Relaxed structures from a DFT study of CdTe (F-43m) with Cl on 6.25% of the Te sites (9.0×10²⁰ cm⁻³); periodic array of neutral dopants, at the undoped r2SCAN+rVV10 lattice

They can include metastable forms, forms that only their symmetry keeps from distorting, and reference structures, such as a clean host or a free molecule. Many lattices were held, and may come from another functional.

A doped cell (Cd16Te15Cl), relaxed in r2SCAN on the undoped crystal's lattice:
{"group": "I-43m", "cell": {"a": 13.034}, "sites": [["Cd", "8c", 0.1242, 0.1242, 0.8758], ["Cd", "24g", 0.1227, 0.3737, 0.6263], ["Cl", "2a", 0, 0, 0], ["Te", "6b", 0, 0, 0.5], ["Te", "24g", 0.0021, 0.248, 0.248]]}
